* ScVO4 (space group P2/c): HSE06 calculated E_g^dir 3.56 eV; vs lab value: ScVO4 (I41/amd): optical gap 3.49 eV (77 K, lowest band of the luminescence excitation spectrum)
* RbYO2 (space group R-3m): the Bethe-Salpeter equation (on r²SCAN's bands) first bright exciton's total oscillator strength 1.09 per nm³, ΔE_ST 93.0 meV, first bright exciton's oscillator strength in its most strongly absorbed polarisation 1.6 per nm³, BSE-calculated electron–hole binding energy of the lowest-lying spin-singlet exciton 0.614 eV, energy of the first bright exciton relative to the lowest singlet exciton 0.000 meV
* InGaS (space group P-3m1): r²SCAN+rVV10, from the optical spectrum ħω_p (Drude) 4.75 eV
* CZSiS (Cu2ZnSiS4) (space group Pc): r²SCAN+rVV10 mean atomic volume 17.7 A^3/atom; vs lab value: Cu2ZnSiS4 (Pmn21): volume 18.26 Å³/atom (296 K, diffraction)
* Mg2Pd4PbSi (space group R-3m): r2SCAN solar absorptance α_s (flat surface) 34 %, negative of the ratio of the real to the imaginary part of the permittivity at 800 nm 1.69, reflectance R at λ = 800 nm 79 %, T_vis (daylight, 10 nm thick film) 47 %, polarization-dependent reflectance difference (800 nm) 1 points
* SmCuCo2O6 (space group R3): a learned potential, on a structure that the potential relaxed and DFT didn't volume after relaxation with a machine-learning interatomic potential instead of DFT 9.81 A^3/atom, MLIP formation energy (MLIP-relaxed structure, no DFT relaxation) -1.637 eV per atom, MLP-predicted formation energy with respect to competing phases for a structure relaxed by the MLP only, without DFT 175 meV atom⁻¹
* SrSi(PO4)2 (space group P-3), temperature: 300: Boltzmann equation in r²SCAN lattice thermal conductivity (κ_xx + κ_yy + κ_zz)/3 at 300 K (r2SCAN, BTE) 4.63 W/(m·K)
* CsAuZn (space group P4/nmm): r2SCAN magnetic moment 0.00 μB/atom
* LiGa2Al2 (space group I4/mmm): r2SCAN width of the photon-energy interval showing hyperbolic behaviour 0.00 eV, chroma 1, lightness L* 92, a* 0.00, b* value 0.00, minimum ħω_p over polarizations 6.36 eV
* Ta2MoH2 (space group I-4m2): r2SCAN ΔH_f -0.12 eV per atom
* NaCd4As3 (space group R-3m): r2SCAN mean atomic volume 24.6 A^3/atom; vs lab value: volume 24.12 Å³/atom (200 K, diffraction)
* Ba3Y(PO4)3 (space group R3c): r2SCAN ΔH_f -3.16 eV per atom
* AcRu2Si2 (space group I4/mmm): r2SCAN magnetic moment 0.00 μB/atom
* Lu2Cd3Sn3 (space group Fmmm): LDA crystal density 9.93 g/cm³, N(E_F) 0.43 per eV per atom
* Ba2Bi2O5 (space group P21/c): G0W0 from r²SCAN (with r²SCAN's spin-orbit coupling added) calculated direct QP gap minus fundamental QP gap (G_0W_0, SOC included) 0.06 eV
* Na3LaOBr4 (space group P4/nmm): r2SCAN calculated VBM–CBM gap 3.95 eV